Computed values

[PBEsol+SOC] L21 DyAu2In, (110)-oriented surface, 4.9 Å thick: largest atomic spin magnetic moment = 4.401 Bohr magnetons, maximum absolute local orbital moment = 2.748 Bohr magnetons
[HSE06] SrMnTeO6 in P312, (11-20)-oriented surface, 10.2 Å thick: largest atomic spin magnetic moment = 2.729 Bohr magnetons
[LDA] Rb2P2MnS6 in P21/c, (010)-oriented surface, 12.2 Å thick: largest atomic spin magnetic moment = 4.675 Bohr magnetons
[AM05] Mg16C16GeN31 in R3m: largest atomic spin magnetic moment = 0.279 Bohr magnetons
[r²SCAN] BaOsCoO6 in P312: largest atomic spin magnetic moment = 0.532 Bohr magnetons
[r²SCAN+D3(BJ)] berndtite (SnS2) in P-3m1, vanadium replacing Sn, substitution level 1/9: largest atomic spin magnetic moment = 1.191 Bohr magnetons
[HSE06] Np4SO3 in Pm-3m: largest atomic spin magnetic moment = 3.413 Bohr magnetons
[r²SCAN] BaH2Cu3V2O10 in C2/m (remark: not the ground state): largest atomic spin magnetic moment = 0.714 Bohr magnetons
[LAK] Li2CrCl4 in C2/c (remark: not the ground state): largest atomic spin magnetic moment = 3.746 Bohr magnetons
[GAM] CoP2O7 in C2: largest atomic spin magnetic moment = 3.096 Bohr magnetons
[HSE06] CrClBr2 in C2/m, 2D form, thickness 1 layer: largest atomic spin magnetic moment = 2.821 Bohr magnetons
[PBEsol] ZnCrAlS4 in Imma: largest atomic spin magnetic moment = 2.727 Bohr magnetons
[HSE06] KV2Br2Cl4 in C2: largest atomic spin magnetic moment = 2.627 Bohr magnetons
[vdW-DF-cx] NaLa2FeO6 in R-3: largest atomic spin magnetic moment = 2.294 Bohr magnetons
[HISS] BaAgVTe3 in P21/m: largest atomic spin magnetic moment = 2.232 Bohr magnetons
[r²SCAN+rVV10] MgV4S8 in F-43m: largest atomic spin magnetic moment = 1.483 Bohr magnetons
[PBEsol] K2FeO6I in Fm-3m (remark: not the ground state; doubtful: the moment doesn't fit the electron count, so bands are partly filled on this k-mesh): largest atomic spin magnetic moment = 3.778 Bohr magnetons
[TM] K3Ta2FeO9 in P-3m1: largest atomic spin magnetic moment = 2.158 Bohr magnetons
[PBEsol] LaRuSbO6 in P312, (11-20)-oriented surface, 5.3 Å thick: largest atomic spin magnetic moment = 0.240 Bohr magnetons
[PBEsol] KGdTe2 in R-3m, (11-20)-oriented surface, 8.9 Å thick: largest atomic spin magnetic moment = 6.974 Bohr magnetons
[PBEsol+SOC] MnPt2Al in P4/mmm, (110)-oriented surface, 8.0 Å thick (remark: not the ground state): largest atomic spin magnetic moment = 4.037 Bohr magnetons, maximum absolute local orbital moment = 0.021 Bohr magnetons
[LDA] NiC2N2SeS in Cm: largest atomic spin magnetic moment = 1.029 Bohr magnetons, energy relative to the composition-weighted average of NiC2N2S2 and NiC2N2Se2 in their C2/m forms = 2.167 meV atom⁻¹
[PBEsol] CuInGeO4 in Cc, Cr replacing Ge, substitution level 1/4 (remark: doubtful: differences from other cells or methods may come from unequal k-meshes, smearings or other settings): largest atomic spin magnetic moment = 1.543 Bohr magnetons
[SOGGA] InSn2Br5 in Fmmm, Zn replacing In, substitution level 1/4: largest atomic spin magnetic moment = 0.367 Bohr magnetons
[r²SCAN] Mn4AlFeCo2C8 in C2 (remark: doubtful): largest atomic spin magnetic moment = 2.174 Bohr magnetons, energy relative to the composition-weighted average of Mn2FeCoC4 and Mn2AlCoC4 in their I-4 forms = -6.069 meV atom⁻¹
[HISS] YbMnSb2 in P4/nmm: largest atomic spin magnetic moment = 4.237 Bohr magnetons [experimental value: YbMnSb2 (orthorhombic Pnma): ordered moment 3.17 μB (single crystal, for Mn, single-crystal neutron diffraction)]
[r²SCAN] bixbyite Y2O3, W replacing Y (site 2 of 2), substitution level 1/16 (remark: doubtful: differences from other cells or methods may come from unequal k-meshes, smearings or other settings): largest atomic spin magnetic moment = 1.677 Bohr magnetons
[PBEsol] CdFe2O4 in I41/amd: largest atomic spin magnetic moment = 3.581 Bohr magnetons
[HSE06] Li2TlMnBr6 in P-1, (100)-oriented surface, 5.2 Å thick: largest atomic spin magnetic moment = 4.054 Bohr magnetons
[PBEsol+SOC] MnHfF6 in Fm-3m: largest atomic spin magnetic moment = 4.580 Bohr magnetons, maximum absolute local orbital moment = 0.004 Bohr magnetons
[HSE06] Cr2InCl6 in P-31m, (11-20)-oriented surface, 6.2 Å thick: largest atomic spin magnetic moment = 3.222 Bohr magnetons
[r²SCAN+rVV10] CoMnO3 in R-3: largest atomic spin magnetic moment = 2.590 Bohr magnetons